At the r2SCAN level, RhWZr2 (P4/mmm, #123) shows a volume of 18.2 Å³ per atom.
At the PBEsol level, Zn3S2Se (P31m) shows a volume of 20.2 Å³ per atom.
Experiment gives unstrained FeV (Pm-3m) a volume of 12.32 Å³/atom (diffraction). According to PET-OMat-S (machine-learned potential), B2 FeV (-3% (001) biaxial strain) has a volume of 11.7 Å³ per atom.
At the MS2 level, CuPt2Zn (I-4m2) shows a volume of 13.7 Å³ per atom.
According to HSE06, C3Nb2Ta (Immm, #71) has a volume of 11.0 Å³ per atom.
At the r²SCAN+rVV10 level, Mg2Pb3S5 (R-3m, #166) shows a volume of 22.6 Å³ per atom.
Experiment gives AgAlO2 (P63/mmc) a volume of 11.09 Å³/atom (diffraction). At the PBEsol level, silver aluminium oxide (I-42d, #122) shows a volume of 12.5 Å³ per atom.
Experiment gives CaSi2 (P-3m1) a volume of 22.25 Å³/atom (diffraction). According to LDA, EuGe2-type CaSi2 (P-3m1) has a volume of 20.1 Å³ per atom.
According to PBEsol, Cd2HgSe4Zn (Amm2, #38) has a volume of 26.8 Å³ per atom.
At the rVV10 level, elemental nitrogen (C2/c, #15) shows a volume of 19.9 Å³ per atom.
At the LAK level, D019 titanium trialuminide shows a volume of 15.8 Å³ per atom.
According to SOGGA, AsGa3N2 (Cmc21, #36) has a volume of 14.2 Å³ per atom.
According to SevenNet-0 (machine-learned potential), Ba2H6Mg (P-3m1, #164) has a volume of 14.4 Å³ per atom.
In experiments on MgGeO3 (R-3), the volume is 9.67 Å³/atom (diffraction). At the PET-OMAD-S (machine-learned potential) level, magnesium metagermanate ilmenite shows a volume of 9.8 Å³ per atom.
At the MACE-MPA-0 (machine-learned potential) level, MgMnNi4Au2N2 (I4/mmm) (-2% biaxial strain in the (100) plane) (remark: not the ground state) shows a volume of 11.7 Å³ per atom.
Experiment gives AlCu (C2/m) a volume of 14.03 Å³/atom (diffraction). According to PBEsol, AlCu (P2/m, #10) has a volume of 13.2 Å³ per atom.
At the PBEsol level, AgAlSe4Sn (I-4, #82) shows a volume of 26.2 Å³ per atom.
According to PET-OMat-S (machine-learned potential), BBa3O3Sb (P63/mmc, #194) has a volume of 25.6 Å³ per atom.
Experimentally, unstrained VPd3 (I4/mmm) has a volume of 14.34 Å³/atom (diffraction). According to optB88-vdW, VPd3 (Pm-3m) (+1.6% biaxial strain in the (111) plane) (remark: not the ground state) has a volume of 15.0 Å³ per atom.
At the r2SCAN level, CaP2Pd2 (P4/mmm, #123) shows a volume of 16.9 Å³ per atom.
According to r2SCAN, AuNa3O (Pm-3m, #221) has a volume of 18.6 Å³ per atom.
As measured, unstrained GaN (P63mc) has a volume of 11.52 Å³/atom (diffraction). According to r2SCAN, B1 gallium mononitride (uniaxial strain ε = +2% along [001]) has a volume of 9.5 Å³ per atom.
At the SOGGA level, GeSi10C (P3m1) (-2% biaxial strain in the (0001) plane) shows a volume of 17.9 Å³ per atom.
At the PBEsol0+SOC level, Li4S3Se3Zr2 (Cm, #8) shows a volume of 20.9 Å³ per atom.
At the PET-OMat-S (machine-learned potential) level, Au2MgSc (P4/mmm, #123) shows a volume of 19.0 Å³ per atom.
According to r2SCAN, Rh3As2 (P-3m1) has a volume of 15.7 Å³ per atom.
According to OFR2, Ca2CuPd (Fm-3m, #225) has a volume of 21.3 Å³ per atom.
According to SevenNet-0 (machine-learned potential), S4Sn3Sr (R-3m, #166) has a volume of 25.9 Å³ per atom.
According to rVV10, Cu2MgSe3SnTe (Cm, #8) has a volume of 26.6 Å³ per atom.
According to HSE06, CN3Nb3Ti (Pm-3m, #221) has a volume of 10.4 Å³ per atom.
At the PBEsol level, Cd2Li2PSb (R3m, #160) shows a volume of 21.3 Å³ per atom.
In experiments on YH2 (Fm-3m), the volume is 11.71 Å³/atom (diffraction). According to HISS+SOC, fcc yttrium(II) hydride has a volume of 11.6 Å³ per atom.